First-principles data

HSE06 run on TiPtPd₂ in P4/mmm finished: D(E) averaged from about 0.2 eV below to about 0.2 eV above EF = 0.212 states/eV per atom, average Fermi velocity = 3.841 10⁵ m/s, arithmetic mean of the Voigt and Reuss shear moduli = 106.7 GPa, E_Hill = 275.6 GPa, single-crystal elastic constant C11 = 324.0 GPa, single-crystal elastic constant C12 = 184.4 GPa
HSE06 run on ZrAl in P4/mmm finished: D(E) averaged from about 0.2 eV below to about 0.2 eV above EF = 0.561 states/eV per atom, average Fermi velocity = 6.165 10⁵ m/s
optB88-vdW run on TaCo₂B₄ in Immm finished: D(E) averaged from about 0.2 eV below to about 0.2 eV above EF = 0.294 states/eV per atom
r²SCAN+rVV10 run on Ti₅Co in P4/mmm (remark: doubtful: the cells may be in different spin or electronic states, so their differences needn't come from the stated change) finished: D(E) averaged from about 0.2 eV below to about 0.2 eV above EF = 1.115 states/eV per atom
r²SCAN+SOC run on Mg₃SnSe₄ in P4/mmm, on the lattice of Mg3SnS4 finished: D(E) averaged from about 0.2 eV below to about 0.2 eV above EF = 0.021 states/eV per atom
MGGAC run on BaGe₂ (barium digermanide) in P3̄m1, on the lattice of BaSi2 finished: D(E) averaged from about 0.2 eV below to about 0.2 eV above EF = 0.093 states/eV per atom
r2SCAN run on AgAuO₂ in Pmmm, on the lattice of AgCuO2 finished: D(E) averaged from about 0.2 eV below to about 0.2 eV above EF = 0.237 states/eV per atom, average Fermi velocity = 3.503 10⁵ m/s, free-carrier plasma energy averaged over all directions = 2.572 eV, ⟨ρλ⟩ (orientational average) = 29.96 10⁻¹⁶ Ω m²
r²SCAN-L run on ZrMo₂SiC₄ in P3m1 finished: D(E) averaged from about 0.2 eV below to about 0.2 eV above EF = 0.340 states/eV per atom
PBEsol+SOC run on TiRhCu₂ in I4/mmm finished: D(E) averaged from about 0.2 eV below to about 0.2 eV above EF = 0.414 states/eV per atom
PBEsol run on GaBiS₂ in P2/c finished: D(E) averaged from about 0.2 eV below to about 0.2 eV above EF = 0.123 states/eV per atom
r2SCAN run on SnFe₃Ge₂ in P6/mmm finished: D(E) averaged from about 0.2 eV below to about 0.2 eV above EF = 0.540 states/eV per atom, spin polarization near the Fermi level = -3.06 %, highest spin magnetic moment among all atomic sites = 2.407 μ_B
r²SCAN+SOC run on TiRh₂ in Cmmm, +1% biaxial strain in the (001) plane finished: D(E) averaged from about 0.2 eV below to about 0.2 eV above EF = 0.662 states/eV per atom, energy relative to the unstrained structure = 2.929 meV per atom, mean in-plane stress (negative in compression) = 3.149 GPa
HSE12 run on RuPtP in F-43m finished: D(E) averaged from about 0.2 eV below to about 0.2 eV above EF = 0.240 states/eV per atom, average Fermi velocity = 11.78 10⁵ m/s
HSE06 run on SrSn in Cmcm finished: D(E) averaged from about 0.2 eV below to about 0.2 eV above EF = 0.323 states/eV per atom, average Fermi velocity = 4.087 10⁵ m/s
r²SCAN+D3(BJ)-ATM run on cubic rhenium trioxide in Pm3̄m, +1.5% uniaxial strain along [111] finished: D(E) averaged from about 0.2 eV below to about 0.2 eV above EF = 0.216 states/eV per atom, average Fermi velocity = 8.849 10⁵ m/s, free-carrier plasma energy averaged over all directions = 5.851 eV, intraband plasma energy for polarisation parallel to the basal plane = 5.817 eV, free-carrier plasma energy in the c direction = 5.919 eV, ⟨ρλ⟩ (orientational average) = 13.01 10⁻¹⁶ Ω m² [experimental value: ReO3 (Pm-3m): plasma energy = 5.5 eV (by Drude analysis of optical data, on a bulk sample); unstrained ReO3 (Pm-3m): plasma energy = 5.5 eV]
PBEsol+D3(BJ) run on Cu₂In in C2/c, -1.2% biaxial strain in the (010) plane finished: D(E) averaged from about 0.2 eV below to about 0.2 eV above EF = 0.286 states/eV per atom
HISS run on Hf₂GaN in P6₃/mmc finished: D(E) averaged from about 0.2 eV below to about 0.2 eV above EF = 0.255 states/eV per atom, arithmetic mean of the Voigt and Reuss shear moduli = 125.8 GPa, E_Hill = 306.2 GPa, single-crystal elastic constant C11 = 347.5 GPa, single-crystal elastic constant C12 = 89.89 GPa, single-crystal elastic constant C13 = 109.5 GPa
PBEsol run on Au₃SeF₂ in Immm finished: D(E) averaged from about 0.2 eV below to about 0.2 eV above EF = 0.216 states/eV per atom
vdW-DF-cx run on AuCu in Pm3̄m finished: D(E) averaged from about 0.2 eV below to about 0.2 eV above EF = 0.296 states/eV per atom
r2SCAN run on ordered Ti₀.₅Zr₀.₅B in Amm2 finished: D(E) averaged from about 0.2 eV below to about 0.2 eV above EF = 0.631 states/eV per atom, average Fermi velocity = 3.441 10⁵ m/s, free-carrier plasma energy averaged over all directions = 4.532 eV, ⟨ρλ⟩ (orientational average) = 10.24 10⁻¹⁶ Ω m²
WC run on Ti₅Ru in Cmmm finished: D(E) averaged from about 0.2 eV below to about 0.2 eV above EF = 1.276 states/eV per atom
PBEsol+SOC run on LaMg₆In₂ in P4/mmm finished: D(E) averaged from about 0.2 eV below to about 0.2 eV above EF = 0.426 states/eV per atom
HSE06 run on Lu₃As₂S in P3̄m1 finished: D(E) averaged from about 0.2 eV below to about 0.2 eV above EF = 0.214 states/eV per atom, arithmetic mean of the Voigt and Reuss shear moduli = 61.75 GPa, E_Hill = 150.3 GPa, single-crystal elastic constant C11 = 167.1 GPa, single-crystal elastic constant C12 = 42.79 GPa, single-crystal elastic constant C13 = 57.15 GPa
WC run on ordered BaGa₀.₅Al₃.₅ in P4̄m2 (remark: doubtful) finished: D(E) averaged from about 0.2 eV below to about 0.2 eV above EF = 0.249 states/eV per atom